First-principles data

- K4Ta5W10N20 [Amm2]: r2SCAN+rVV10 formation energy -0.8 eV/atom
- TlCuZn6Be6S14 [R3]: DFT-r2SCAN shear modulus 42 GPa, Young's modulus 108 GPa
- TiZnCa2O5 [Ima2]: DFT-r2SCAN shear modulus 59 GPa, Young's modulus 154 GPa
- Ni16Hf6Ge7 [Fm-3m]: DFT-r2SCAN density 10.99 g/cm³, energy above competing phases -33 meV/atom, cohesive energy 5.41 eV/atom, states at Fermi level 0.52 per eV per atom
- Cd3Cs2S4 [Pnma], (301) slab: r2SCAN+rVV10 surface energy 0.5 J/m2
- ZnIr2Mg2 [Immm]: DFT-r2SCAN formation energy -0.3 eV/atom
- MgPtSc8Te8 [R-3]: DFT-r2SCAN density 5.75 g/cm³, energy above competing phases 58 meV/atom, cohesive energy 4.49 eV/atom, states at Fermi level 0.28 per eV per atom
- Ba2Ti5O7N2 [Fmm2]: DFT-r2SCAN shear modulus 93 GPa, Young's modulus 234 GPa
- LaSi [Cmcm]: a learned potential, on slabs that it relaxed and DFT didn't mean surface energy of the equilibrium shape, from slabs that a learned potential relaxed and DFT didn't 1.16 J/m², share of the equilibrium shape on its main form of face, from slabs that a learned potential relaxed and DFT didn't 27 %, flatness of the equilibrium shape, from slabs that a learned potential relaxed and DFT didn't 1.02, elongation of the equilibrium shape, from slabs that a learned potential relaxed and DFT didn't 1.31, sphericity of the equilibrium shape, from slabs that a learned potential relaxed and DFT didn't 0.95
- In2Ba3Te4 [P-3m1], (0001) slab: r2SCAN+rVV10 surface energy 0.3 J/m2
- Mg12Cu4Y3LuS20 [Pmm2]: DFT-r2SCAN magnetic moment 0.0 μB/atom
- CrRuP [P-62m]: DFT-PBEsol volume 13 Å³/atom
- PbSiC2 [I-42d], (105) slab: DFT-r2SCAN surface energy 1.3 J/m2
- CuPt6Ni2Ti3 [P4/mmm]: DFT-r2SCAN volume 14 Å³/atom
- In2Mg3Cl8 [P63/mmc]: r2SCAN+rVV10 formation energy -1.8 eV/atom
- TcTi11Pb12O35F [Fmm2]: HSEsol density 7.88 g/cm³
- chalcopyrite CuInSe2 [I-42d]: DFT-r2SCAN shear modulus 23 GPa, Young's modulus 62 GPa [experiment: shear modulus = 21.81 GPa (polycrystal, 295 K, from pulse-echo speeds of sound), Young's modulus = 68.8 GPa (chalcopyrite, ultrasound)]
- antifluorite Li2Te, antimony dopant on a tellurium site: r2SCAN+rVV10, against HSE06's band edges defect's donor level, below the conduction-band bottom 2.78 eV, defect's acceptor level, above the valence-band top 1.12 eV, defect's deepest level, from the nearer band edge 1.12 eV, peak energy of the acceptor's emission 1.63 eV, defect's classical barrier to capture 1.54 eV
- VSnO4 [Cmmm]: DFT-HSE06 calculated band gap 2.7 eV
- GaTlTe2 [I4/mcm]: r2SCAN+rVV10 bulk modulus 29 GPa
- Ti9Si2C6 [P-31m]: DFT-r2SCAN formation energy -0.9 eV/atom
- MoHfNa2O6 [P-31c]: DFT-r2SCAN bulk modulus 73 GPa
- BiLa2TlO7 [P4122]: DFT-HSE06 calculated band gap 1.4 eV
- GaTe [R3m]: DFT-r2SCAN formation energy -0.4 eV/atom [experiment: GaTe (C2/m): formation enthalpy = -78 kJ/mol (298 K, calorimetry)]